DFT results

Compound & Space group & expt. & Method & Remark & ΔH$_f$ [eV per atom] \\
\hline
orthorhombic Pb$_3$SSe$_2$ & Immm & - & PET-MAD-S 1.6 (machine-learned potential) & - & -0.69 \\
tetragonal MnRu$_3$ & P4/mmm & - & PET-OMat-S (machine-learned potential) & - & 0.10 \\
trigonal Hf$_2$S$_3$Se & P3m1 & - & PBE+D3(BJ) & - & -1.60 \\
trigonal AlMoN$_2$ & P$\bar{3}$m1 & - & PET-OMat-S (machine-learned potential) & - & -0.76 \\
orthorhombic AgMo & Cmmm & - & DFT-PBEsol & - & 0.47 \\
YAlBN3 & P-3m1 & - & MACE-MPA-0 (machine-learned potential) & doubtful: it includes the strain energy of another functional's geometry & 0.09 \\
cubic Ni$_4$O$_8$SiTi & F$\bar{4}$3m & - & PBE+U & - & -2.16 \\
HfSiGe2 & Pm & - & PET-OMat-S (machine-learned potential) & doubtful: the cell's symmetry or starting geometry may have kept it from a lower structure & 0.06 \\
tetragonal O$_6$PbRu$_2$Sr & I$\bar{4}$2m & - & DFT (LDA) & doubtful: it includes the strain energy of another functional's geometry & -1.69 \\
rhombohedral Al$_5$Ga$_2$N$_7$ & R3m & - & PET-OMat-S (machine-learned potential) & - & -1.18 \\
alpha-CdO$_4$S & - & formation enthalpy -926.17 kJ/mol (298 K) & r2SCAN+rVV10 & - & -1.60 \\
orthorhombic AlB$_7$N$_4$P$_4$ & Pmm2 & - & PBE+D3(BJ) & - & -0.40 \\
hexagonal CdIn$_2$O$_6$Sn & P$\bar{6}$m2 & - & DFT (r2SCAN) & - & -1.51 \\
rhombohedral Li$_2$O$_6$TaV & R$\bar{3}$ & - & DFT (r2SCAN) & - & -2.65 \\
monoclinic Nb$_2$S$_3$Se$_5$W$_2$ & Pm & - & PBE+D3(BJ) & - & -0.84 \\
hexagonal Ir$_5$La & P6/mmm & - & LAK & doubtful: it includes the strain energy of another functional's geometry & -0.34 \\
VS2 & P42/mnm & - & AM05 & doubtful: it includes the strain energy of another functional's geometry & -0.82 \\
M-YTaO4 & C2/c & formation enthalpy -2067 kJ/mol (powder, 298 K, oxide melt solution calorimetry) & r2SCAN+rVV10 & doubtful: it includes the strain energy of another functional's geometry & -3.65 \\
hexagonal GeNi$_4$Si & P$\bar{6}$m2 & - & DFT (r2SCAN) & - & -0.36 \\
tetragonal O$_8$Si$_3$Ti & P$\bar{4}$m2 & - & SevenNet-0 (machine-learned potential) & - & -2.89 \\
monoclinic O$_5$TiW & Cc & - & DFT (LDA) & doubtful: it includes the strain energy of another functional's geometry & -2.80 \\
KSr2AsBr2 & P-6m2 & - & PBE+D2 & - & -1.72 \\
CoPd & P-6m2 & - & DFT-PBEsol & - & 0.11 \\
tetragonal AuMn$_2$Zn & P4/mmm & - & MACE-MPA-0 (machine-learned potential) & - & 0.01 \\